triclinic Ca₃Cu₈Ga₃ [P1̄], scandium dopant on a calcium site (15-fold site), 1 in 6 | r2SCAN+SOC | mean density of states in a window of roughly ±0.4 eV centred on E_F: 0.414 states/eV per atom
tetragonal CaPd₂GeSi [P4/nmm] | r2SCAN | mean density of states in a window of roughly ±0.4 eV centred on E_F: 0.475 states/eV per atom
orthorhombic zinc selenite [Pnma], gallium dopant on a zinc site, 1 in 8 | r2SCAN+D3(BJ) (remark: doubtful: a missing or small moment may come from starting with too little spin, or none) | computed largest spacing between adjacent energy levels near the Fermi level: 3.346 eV | computed highest occupied to lowest unoccupied eigenvalue gap: 0.000 eV
A15 trichromium silicide, yttrium dopant on a chromium site, 1 in 24 | r2SCAN | mean density of states in a window of roughly ±0.4 eV centred on E_F: 0.657 states/eV per atom
Ti4Co7Ge6 [Im-3m], As substituting for Ge, 1 in 12 | PBEsol | substitution energy E_sub: -0.09 eV
orthorhombic SrPb₄Se₅ [Immm] | r2SCAN | average volume per atom: 29.8 Å^3/atom
orthorhombic Sr₅Pt₂Sn [Fmmm] | r2SCAN | lattice constant a: 11.67 Å | b: 11.67 Å | lattice constant c: 15.37 Å
WCr4Al [F-43m], neutral W vacancy, 24-atom cell, from the pure elements | r2SCAN | formation energy: 5.00 eV
rhombohedral caesium hexachloroantimonate [R3̄], neutral chlorine monovacancy, 32-atom cell | r2SCAN | mean radial displacement of the defect's first coordination shell (positive outward): 0.139 Å | maximum host-atom displacement: 0.183 Å
triclinic PbSnS₂ [P1̄], gallium dopant on a tin site, 1 in 8 | AM05 (remark: doubtful: it includes the strain energy of another functional's geometry) | substitution energy E_sub: 0.45 eV
tetragonal NbRh₂Al [P4/mmm], (110) surface plane, 8.1 Å film | r2SCAN | work function φ: 4.58 eV
CuTi4InSe8 [I-4m2], neutral Cu-on-Se antisite (next to 1 Cu and 3 Ti), 28-atom cell | PBEsol+DMFT | largest lasting magnetic moment of any d shell in the paramagnetic regime: 0.608 μ_B | largest equal-time local magnetic moment of any d shell: 1.622 μ_B
monoclinic ordered Cd₀.₅Hg₀.₅Se₀.₂₅Te₀.₁₂₅S₀.₆₂₅ [Cm] | PBEsol | formation energy referenced to the P3m1 phases of Cd₂Hg₂SeTe₃ and Cd₂Hg₂SeS₃: 4.925 meV/atom
orthorhombic La₂ScIr₄Sb₃ [C222], silver dopant on an iridium site (site 1 of 3), 1 in 12 | r2SCAN-L (remark: doubtful: it includes the strain energy of another functional's geometry) | substitution energy E_sub: 0.76 eV
CaCo₂P₂, (100) slab, about 8 Å thick (on the ordered crystal's own axes), with Mg for the outermost Ca | PBEsol | mean distance to the closest neighbouring atom: 2.302 Å | thickness between the outermost atoms: 6.035 Å | nearest-neighbour separation between a substitutional atom and the host film: 2.724 Å
hexagonal Ag₃Sn [P6₃/mmc] | PBEsol | formation energy per atom: -0.04 eV/atom; vs experiment: Ag3Sn (Pmmn): formation enthalpy -18.8 kJ/mol (extrapolated from measurements at 327 to 427 K, at 298 K, by electromotive force measurements)